Simulation summary

Q: What does DFT (r2SCAN) give for FeTi4S8 (C2/m, No. 12)?
A: The volume per atom is 18 Å3/atom.
As measured, it has a volume of 17.82 Å³/atom (diffraction).

Q: What does B3LYP give for Cd11Ga(CN2)12 (C2/m, No. 12)?
A: The volume per atom is 14 Å3/atom.

Q: What does hybrid DFT (HSE06) give for NaBi5Ta4O18 (Cm, No. 8)?
A: The volume per atom is 14 Å3/atom.

Q: What does DFT (r2SCAN) give for HfTaSe4 (C2/m, No. 12)?
A: The volume per atom is 25 Å3/atom.

Task: estimate the r²SCAN+rVV10 result for Li3Mg5PbSb3 (R3m, No. 160).
Answer: volume per atom 25 Å3/atom

Task: estimate the r²SCAN+rVV10 result for wurtzstannite Cu2HgGeS4.
Answer: volume per atom 20 Å3/atom
In experiments on Cu2HgGeS4 (I-42m), the volume is 19.84 Å³/atom (diffraction).

Task: estimate the hybrid DFT (HSE06) result for ordered Ta0.5Nb0.5O2 (P2_1, No. 4).
Answer: volume per atom 12 Å3/atom

Task: estimate the DFT (r2SCAN) result for Ti4O (Pm-3m, No. 221).
Answer: volume per atom 14 Å3/atom

Task: estimate the DFT (r2SCAN) result for Cu3Au2 (I4/mmm).
Answer: volume per atom 14 Å3/atom

Q: What does DFT (r2SCAN) give for Ba2InSbO6 (P-3m1, No. 164) (spin-unpolarized)?
A: The volume per atom is 15 Å3/atom.

Task: estimate the DFT (r2SCAN) result for BaSrGdBiO6 (P-1, No. 2).
Answer: volume per atom 16 Å3/atom

Q: What does r²SCAN+rVV10 give for BiIn2Te4 (I4/m, No. 87)?
A: The volume per atom is 36 Å3/atom.

Q: What does DFT (r2SCAN) give for Na3BN2 (P2_1/c, No. 14)?
A: The volume per atom is 14 Å3/atom.
Measurements on it find a volume of 13.87 Å³/atom (diffraction).

Task: estimate the r²SCAN+rVV10 result for Pb2O3 (P2_1/c, No. 14).
Answer: volume per atom 15 Å3/atom
Experimentally, Pb2O3 (P21/c) has a volume of 15.28 Å³/atom (diffraction).

Q: What does DFT (r2SCAN) give for CdSb2O4 (P4_2/mbc, No. 135)?
A: The volume per atom is 18 Å3/atom.

Task: estimate the r²SCAN+rVV10 result for NaPb2IO6 (P2_1/c, No. 14).
Answer: volume per atom 14 Å3/atom

Q: What does DFT (r2SCAN) give for BiNbO4 (P-1)?
A: The volume per atom is 14 Å3/atom.
As measured, it has a volume of 13.55 Å³/atom (diffraction).

Q: What does DFT (r2SCAN) give for FeCuAl (P4/nmm, No. 129)?
A: The volume per atom is 12 Å3/atom.

Task: estimate the r²SCAN+U result for Lu24Cu7MnO48 (P-1, No. 2).
Answer: volume per atom 12 Å3/atom

Q: What does r²SCANh give for Sc15OsMo8O48 (Fmm2, No. 42)?
A: The volume per atom is 12 Å3/atom.

Task: estimate the r²SCAN+rVV10 result for Tb3Si2S8I (C2/c, No. 15).
Answer: volume per atom 22 Å3/atom
In experiments on it, the volume is 22.37 Å³/atom (diffraction).

Task: estimate the r²SCAN+rVV10 result for Hf4PdAg (P4/mmm, No. 123).
Answer: volume per atom 20 Å3/atom

Q: What does DFT (r2SCAN) give for Mg5Zn6 (Cmmm, No. 65)?
A: The volume per atom is 17 Å3/atom.

Q: What does hybrid DFT (HSE06) give for Ba3In2O5Te (P4/mmm)?
A: The volume per atom is 20 Å3/atom.